DFT results

Ba2UZnO6 [Fm-3m], +4.5% biaxial strain in the (001) plane / SevenNet-0 (machine-learned potential) / volume: 16.0 Å³ per atom
BaSrMnZn2As2O2 [I4mm] / DFT-r2SCAN / magnetic moment: 0.54 μB per atom
Cu3Al5 [C2/m], at 16 GPa / DFT-r2SCAN / longest distance from Cu to its first shell of neighbours: 2.687 Å / change in volume: -10.43 %
GeIr [Pnma], P = 9 GPa / DFT-PBEsol / volume: 14.8 Å³ per atom; vs experimental value: GeIr (Pnma) at ambient pressure: volume = 15.37 Å³/atom (diffraction)
HfNi2Si2 [I4/mmm], -0.75% uniaxial strain along [100] / vdW-DF2 / density of states within about 0.2 eV of the Fermi level: 0.542 states/eV per atom / energy relative to the unstrained cell: 0.394 meV/atom / uniaxial stress, positive in tension: -1.022 GPa
Fe3Co3Ni4 [P3m1] / DFT-r2SCAN / density of states within about 0.2 eV of the Fermi level: 0.850 states/eV per atom / spin polarisation near the Fermi level: -69.13 % / largest spin moment on one atom: 2.711 μB
C2GeSeZr4 [P-6m2] / DFT (LDA) / computed band gap: 0.00 eV
AsBiCo2S2 [P21] / DFT-HSE06 / formation energy: -0.28 eV per atom
Cl2O6P2Zr [P-3m1] / DFT-r2SCAN (remark: doubtful: it includes the strain energy of another functional's geometry) / formation energy: -2.43 eV per atom
Al3Ni4Ta [P4/mmm] / PET-OMat-S (machine-learned potential) / shear modulus (Hill average): 62.30 GPa / Young's modulus (Hill average): 166.4 GPa / elastic constant C11: 209.1 GPa / elastic constant C12: 144.7 GPa / elastic constant C13: 154.7 GPa / elastic constant C33: 195.5 GPa
AgFeP [P4/nmm], at 1.5 GPa / WC / density of states within about 0.2 eV of the Fermi level: 0.291 states/eV per atom
BrCN [Pmmn], P = 1.5 GPa / PET-OMat-S+D3(BJ) (machine-learned potential) (remark: without LO-TO splitting) / highest zone-center phonon: 2228 cm⁻¹
Ga2Al4P3As3 [P3m1] / r²SCANh / computed band gap: 2.04 eV
MnTe4Ti [P-3m1] / LDA (VWN) / magnetic moment: 0.43 μB per atom
GeTi2 [I4/mcm] / DFT-HSE06 / volume: 16.0 Å³ per atom
C2CoMn [Pm] / DFT-PBEsol / magnetic moment: 0.57 μB per atom
Mn6SSeTe4 [P3m1] / MACE-MPA-0 (machine-learned potential) / elastic constant C44: 11.18 GPa / Poisson's ratio (Hill average): 0.343 / longitudinal speed of sound in a polycrystal: 3.579 km/s / transverse speed of sound in a polycrystal: 1.750 km/s / elastic Debye temperature: 188.0 K
TeZn [P63/mmc], P = 4 GPa / vdW-DF-C09 / volume: 26.5 Å³ per atom; vs experimental value: TeZn (F-43m) at ambient pressure: volume = 28.08 Å³/atom (diffraction)
Br2F4K2Zr [I4/mmm] / DFT-r2SCAN / formation energy: -3.13 eV per atom
C10H10Fe [P21/c] / optB88-vdW / computed smallest direct gap: 2.531 eV
Al2PbRb2Sn [P4mm], using the Rb2In2PbSn cell parameters / DFT-PBEsol (remark: doubtful) / density of states within about 0.2 eV of the Fermi level: 0.339 states/eV per atom
NbO8TaV2 [Cmm2], ferromagnetic configuration / r²SCAN+rVV10 / largest spin moment on one atom: 1.809 μB
Zr5Au3 [P4/mmm] / DFT-PBEsol / volume: 20.2 Å³ per atom
Cr5Ir [P4/mmm], biaxial ε∥ = +1.5%, (001) plane / DFT-r2SCAN (remark: doubtful) / density of states within about 0.2 eV of the Fermi level: 0.561 states/eV per atom / spin polarisation near the Fermi level: 60.87 % / largest spin moment on one atom: 2.057 μB